Computed values

Formula, Space group, Case, experiment, Method, Remark, Mean atomic volume [Å^3/atom]
tetragonal Al2MnV, No. 123, -, -, r2SCAN, doubtful, 14.0
laitakarite (Bi4Se3), No. 166, +2.4% [0001] uniaxial strain, unstrained Bi4Se3 (R-3m): volume 30.08 Å³/atom (diffraction), r2SCAN+D4+SOC, -, 31.3
rhombohedral Al2As5Ga6Sb3, No. 160, -, -, r2SCAN, -, 25.2
alpha-Np, -, -, volume 19.22 Å³/atom (diffraction), PBEsol, -, 17.6
monoclinic O4Sc6Te, No. 12, -, -, MACE-MPA-0 (machine-learned potential), -, 14.6
rhombohedral F6GaTl, No. 148, -, -, PET-OMAD-S+D3(BJ) (machine-learned potential), -, 13.2
monoclinic Au7Ga2In2, No. 12, at a pressure of 10 GPa, -, PBEsol, doubtful: the cell's symmetry or starting geometry may have kept it from a lower structure, 17.9
monoclinic Se2SnTe2Zr, No. 12, -, -, HSE06+D3(BJ), -, 27.0
cubic O3Ta, No. 221, -, -, r2SCAN, -, 15.1
SrZrO3, Pnma, +1.2% uniaxial strain along [100], unstrained SrZrO3 (Pnma): volume 13.79 Å³/atom (diffraction), PBEsol, -, 13.7
tetragonal Al2Ga2N5Sc, No. 119, -, -, MACE-MPA-0+D3(BJ) (machine-learned potential), -, 11.6
rhombohedral Al2C5Mo2W, No. 160, -, -, SevenNet-0 (machine-learned potential), -, 10.4